{"formula": "SrPbPBr", "sg": "Pmm2, no. 25", "xc": "HISS", "calculated smallest direct gap [eV]": 1.886, "median energy of the optical transitions [eV]": 4.655}
{"formula": "Pb₂SiTeSe₃", "sg": "P2₁/m, no. 11", "case": "at the lattice parameters of Ba₂SiTeSe₃", "xc": "HSE06", "calculated band gap [eV]": 1.61}
{"formula": "CoTeBr", "sg": "P21/m", "xc": "r2SCAN+rVV10", "mean electron effective mass [electron masses]": 0.55}
{"formula": "BaB₂HfO₆", "sg": "R3̄, no. 148", "xc": "PBEsol", "remark": "without LO-TO splitting", "highest zone-center phonon frequency [cm⁻¹]": 1247}
{"formula": "Ti₂Ir₄Ni₂B", "sg": "I4/mmm, no. 139", "xc": "MACE-MPA-0 (machine-learned potential)", "bulk modulus [GPa]": 265}
{"formula": "C₆H₄BBrO₂", "sg": "C2/c, no. 15", "case": "-0.75% biaxial strain parallel to (001)", "xc": "rVV10", "remark": "doubtful", "hole mass (harmonic mean over directions) [m_e]": 2.899}
{"formula": "CoCu5", "sg": "Cmmm", "case": "at 5 GPa", "xc": "HSE06", "remark": "doubtful", "volume [Å³ per atom]": 11.7}
{"formula": "La2Ni3", "sg": "P-3m1", "xc": "SevenNet-l3i5 (machine-learned potential)", "volume [Å³ per atom]": 22.7, "expt.": "La2Ni3 (Cmce): volume = 19.68 Å³/atom (diffraction)"}
{"formula": "MnAl6Ga2", "sg": "P-62m", "xc": "PBEsol", "volume [Å³ per atom]": 15.5}
{"formula": "paramontroseite VO2", "sg": "Pnma", "xc": "BEEF-vdW", "net magnetic moment [μB per atom]": 0.33}
{"formula": "Na₂YLaO₄", "sg": "P2/m, no. 10", "xc": "HSE06", "calculated band gap [eV]": 5.38}
{"formula": "Zr₃Pd₂Si₃", "sg": "Cmcm, no. 63", "xc": "PET-OMat-S (machine-learned potential)", "volume [Å³ per atom]": 17.0}
{"formula": "CaZnTi₄O₈", "sg": "Amm2, no. 38", "xc": "MACE-MPA-0 (machine-learned potential)", "volume [Å³ per atom]": 10.6}
{"formula": "Hf₄Mn₂Fe₃Co₃", "sg": "R3̄m, no. 166", "xc": "PBEsol", "density of states within about 0.4 eV of the Fermi level [states/eV per atom]": 1.082, "spin polarisation near the Fermi level [%]": 4.22, "shear modulus (Hill average) [GPa]": 89.92, "Young's modulus (Hill average) [GPa]": 232.7, "largest spin moment on one atom [μB]": 1.720, "energy relative to the P-1 order [meV/atom]": -15.21}
{"formula": "TiPdPb", "sg": "F4̄3m, no. 216", "xc": "LDA", "elastic constant C44 [GPa]": 51.05, "Poisson's ratio (Hill average)": 0.350, "longitudinal speed of sound in a polycrystal [km/s]": 4.329, "transverse speed of sound in a polycrystal [km/s]": 2.079, "elastic Debye temperature [K]": 258.5}
{"formula": "alpha-N", "sg": "Pa3̄, no. 205", "case": "+1.5% shear, axes [001] and [110]", "xc": "r2SCAN+D3(BJ)", "calculated smallest direct gap [eV]": 7.851, "expt.": "N2 (Pa-3): optical gap = 8.5 eV (film, 6 K, VUV absorption)"}
{"formula": "CsGeBiCl6", "sg": "P312", "xc": "r2SCAN", "formation energy [eV per atom]": -1.33}
{"formula": "LiAlSnPbO6", "sg": "R3", "xc": "mBEEF", "remark": "doubtful", "hole mass (harmonic mean over directions) [m_e]": 2.490}
{"formula": "ReFe₂Si₃", "sg": "Cmmm, no. 65", "xc": "r2SCAN", "remark": "doubtful; without LO-TO splitting", "highest zone-center phonon frequency [cm⁻¹]": 435}
{"formula": "K2MnFeF7", "sg": "Imma", "xc": "r2SCAN", "largest spin moment on one atom [μB]": 4.570}
{"formula": "C6H9NO4S", "sg": "P21/c", "xc": "GW (G0W0@PBE)", "calculated smallest direct gap [eV]": 6.167}
{"formula": "GePtO₄", "sg": "I4₁md, no. 109", "xc": "LDA", "remark": "doubtful: it includes the strain energy of another functional's geometry", "formation energy [eV per atom]": -1.46}
{"formula": "anti-rutile Ti₂N", "xc": "GFN1-xTB (tight binding)", "volume [Å³ per atom]": 12.3, "expt.": "volume = 12.37 Å³/atom (diffraction)"}
{"formula": "Ca2MgO2I2", "sg": "C2/m", "xc": "r2SCAN", "formation energy [eV per atom]": -2.49}
{"formula": "TaW₃Ir₂", "sg": "Cmmm, no. 65", "case": "at the lattice parameters of TaW₃Cu₂", "xc": "r2SCAN+rVV10", "density of states within about 0.2 eV of the Fermi level [states/eV per atom]": 0.586}
{"formula": "Co₄AgPd", "sg": "P4/mmm, no. 123", "xc": "optB88-vdW", "remark": "doubtful: it includes the strain energy of another functional's geometry", "formation energy [eV per atom]": 0.19}
{"formula": "Ta₈Hg", "sg": "I4/mmm, no. 139", "case": "at the lattice parameters of Ta₈Zn", "xc": "r2SCAN", "mean distance to the nearest neighbour [Å]": 2.819, "mean distance from the Hg site to its 14 nearest neighbours [Å]": 3.056}
{"formula": "CoPd₇B₄", "sg": "Amm2, no. 38", "xc": "PBEsol", "formation energy [eV per atom]": -0.13}
{"formula": "Mg₂Cu", "sg": "P3̄m1, no. 164", "case": "at the lattice parameters of Al₂Cu", "xc": "PBEsol", "density of states within about 0.2 eV of the Fermi level [states/eV per atom]": 0.321}
{"formula": "Ga4Al2P3As3", "sg": "Pm", "xc": "GFN1-xTB (tight binding)", "bulk modulus [GPa]": 62}
{"formula": "CdAlF₅", "sg": "Immm, no. 71", "case": "at the lattice parameters of CuAlF₅", "xc": "PBEsol", "median energy of the optical transitions [eV]": 15.74}
{"formula": "KMgAsO4", "sg": "I-4", "xc": "WC", "calculated smallest direct gap [eV]": 3.952}